We ran DFT (LDA) on PbS2Zn (space group P3m1, trigonal) (pressure: 2 GPa) and found that its theoretical minimum direct band gap is 1.327 eV.
When ordered Cd0.5Mg0.5O (space group Cmc21, orthorhombic) is calculated with TPSSh, the theoretical minimum direct band gap is 1.456 eV.
When C3Ca2HgN6 (space group C2/m, monoclinic) (in the Cd2HgC3N6 lattice) is calculated with DD-r2SCANH, the theoretical minimum direct band gap is 4.020 eV.
When AgNaSe (space group Cmme, orthorhombic) is calculated with DFT-HSE06, the theoretical minimum direct band gap is 3.361 eV.
We ran DFT-HSE06 on Ca3O7Ti2 (space group Cmc21, orthorhombic) and found that its theoretical minimum direct band gap is 4.055 eV. When it is measured, the band gap is 3.94 eV (single crystal, 300 K, optical absorption).
When SrC2 (space group C2/m) is calculated with WC, the theoretical minimum direct band gap is 2.626 eV.
When C3H5I5NNb (space group Pna21, orthorhombic) is calculated with r2SCAN+D3(BJ), the theoretical minimum direct band gap is 1.168 eV.
We ran optB88-vdW on Cs3H6Rh (space group Fm-3m, cubic) and found that its theoretical minimum direct band gap is 2.798 eV.
When BiK2Mg2Sb (space group P4mm, tetragonal) is calculated with DFT-HSE06, the theoretical minimum direct band gap is 1.446 eV, the G_VRH is 14.85 GPa, the Hill-averaged Young's modulus is 36.65 GPa, the stiffness matrix element C11 is 54.58 GPa, the stiffness matrix element C12 is 7.34 GPa and the stiffness matrix element C13 is 12.89 GPa.
We ran DFT-PBEsol on O7Sr2V2 (space group Cmcm, orthorhombic) (in the Sr2Ta2O7 lattice) and found that its theoretical minimum direct band gap is 1.165 eV. Measurements on unstrained O7Sr2V2 (P-1) find a band gap of 2.97 eV (powder, UV-visible absorption edge).
We ran MVS on ordered Ga0.5Al0.5As0.75Sb0.25 (space group P3m1, trigonal) and found that its theoretical minimum direct band gap is 1.191 eV.
We ran TPSSh on TeO3 (space group R-3c) (+2.25% shear strain between [1-100] and [11-20]) and found that its theoretical minimum direct band gap is 2.479 eV.
We ran HISS on C30H20 (space group P-1, triclinic) and found that its theoretical minimum direct band gap is 2.297 eV.
When Cd3GeO4 (space group P1) is calculated with DFT-PBEsol, the theoretical minimum direct band gap is 1.328 eV.
When C32H34N2O2S2 (space group P-1, triclinic) (pressure: 4.5 GPa) is calculated with r2SCAN+D3(BJ), the theoretical minimum direct band gap is 1.071 eV.
When Hg2STe (space group Pmc21) (on the lattice of Pb2STe) is calculated with PBE0-1/3, the theoretical minimum direct band gap is 1.574 eV.
We ran r2SCAN+D3(BJ) on InSbSe3 (space group Cmc21, orthorhombic) and found that its theoretical minimum direct band gap is 1.151 eV. In the lab, InSbSe3 (Pnma) shows a band gap of 0.92 eV (optical measurement).
We ran PBE0 on antifluorite Li2O and found that its theoretical minimum direct band gap is 7.883 eV.
We ran MN12-SX on AgAuCaGeS4 (space group C2, monoclinic) and found that its theoretical minimum direct band gap is 1.254 eV.
When CdPb2Se4Sn (space group R-3m, rhombohedral) is calculated with HISS, the theoretical minimum direct band gap is 0.724 eV and the harmonic average of the effective mass of holes over crystal directions is 0.245 m_0.
We ran DFT-PBEsol on O3PbZn2 (space group Immm, orthorhombic) and found that its theoretical minimum direct band gap is 1.846 eV.
We ran r2SCAN+D3(BJ) on C8H24Al2N2 (space group P21/c, monoclinic) and found that its theoretical minimum direct band gap is 5.825 eV.
When a 2D form of Br2Cd (uniaxial ΔL/L0 = +1% along the in-plane direction orthogonal to a shortest lattice vector) is calculated with GLLB-SC, the theoretical minimum direct band gap is 5.481 eV.
We ran DFT-HSE06 on HfSSe5Ti2 (space group P3m1, trigonal) (remark: doubtful) and found that its theoretical minimum direct band gap is 0.586 eV.
We ran optB88-vdW on C5H13Cl3N2Cd (space group P21, monoclinic) (in the C5H13Cl3N2Zn lattice) and found that its theoretical minimum direct band gap is 4.562 eV.
We ran PBEsol0 on C6HF5O (space group Cc) (-3% uniaxial strain along [100], other dimensions held) and found that its theoretical minimum direct band gap is 5.005 eV.
We ran r2SCANh on AsInRb (space group C2/m, monoclinic) and found that its theoretical minimum direct band gap is 1.357 eV.
We ran rVV10 on AlInMgTe4 (space group I-4, tetragonal) and found that its theoretical minimum direct band gap is 1.169 eV.
When AgBaNaSe2 (space group Cmme, orthorhombic) is calculated with HSE12+SOC, the theoretical minimum direct band gap is 2.213 eV, the G_VRH is 14.44 GPa, the Hill-averaged Young's modulus is 38.08 GPa, the Poisson's ratio (Hill) is 0.318, the longitudinal wave speed cL in a polycrystal is 3.222 km s⁻¹ and the transverse sound velocity vt of the polycrystalline aggregate is 1.663 km s⁻¹.
When ordered Ga0.75Al0.25Se0.75S0.25 (space group P3m1, trigonal) ((0001)-plane biaxial strain: +1.5%, cell clamped out of plane) is calculated with DFT (LDA), the theoretical minimum direct band gap is 0.826 eV.
When ordered Cd0.2Mg0.8S0.6Te0.4 (space group Imm2, orthorhombic) is calculated with WC, the theoretical minimum direct band gap is 1.683 eV.
We ran DFT-r2SCAN on AgNa2S6Tl3 (space group C2/m, monoclinic) ((001)-plane biaxial strain: +0.75%) and found that its theoretical minimum direct band gap is 0.409 eV.